Within DFT (r2SCAN), the HfSiO4/largely disordered Sr3Nb interface, interfacial oxygen 7 nm⁻² (remark: a learned potential made the glass; this method failed its lab check) is found to have an effective work function of the metal on the dielectric of 3.657 eV.

Within r2SCAN+rVV10, CuPd(110) on Al2O3(0001) (corundum structure) is found to have an interlayer distance at the interface of 1.97 angstrom.

Within r2SCAN with hybrid band edges, an Al0.8In0.2O1.5/GaN gate stack (remark: a learned potential made the glass; this method failed a lab check: barrier for electrons) is found to have a conduction band discontinuity ΔEc (positive if higher in Al0.8In0.2O1.5) of 0.982 eV.

monoclinic LuNbO4 (110) on cubic FeSi (100) was studied in r2SCAN+rVV10 with HSE06 band edges, where its valence band discontinuity ΔEv (positive if higher in LuNbO4) equals -2.46 eV and its conduction band discontinuity ΔEc (positive if higher in LuNbO4) equals 1.29 eV.

LiF (lithium fluoride) [Fm-3m, cubic] was studied in dielectric-dependent hybrid r2SCAN, where its calculated band gap Eg equals 16.02 eV. In experiments on it, the optical gap is 12.6 eV (lowest exciton).

Within DFT (r2SCAN), an Al0.6P0.4O1.9/GaN gate stack (remark: a learned potential made the glass) is found to have an insulator mass density ρ of 2.284 g cm⁻³ and an optical dielectric constant of the insulator of 2.168.

Within HSE06 with spin–orbit coupling, MgS0.875Te0.125/In0.25Ga0.75As on GaAs(110) (remark: this method failed a lab check: barrier for electrons) is found to have a conduction band discontinuity ΔEc (positive if higher in In0.25Ga0.75As) of -0.694 eV.

Within r2SCAN+rVV10, the orthorhombic Sb2Se3 (100)/cubic MgAl2O4 (110) interface is found to have an ideal work of separation of 0.58 J/m^2, a shortest interfacial contact distance of 2.20 angstrom and a dipole-induced potential shift at the interface of -0.27 eV.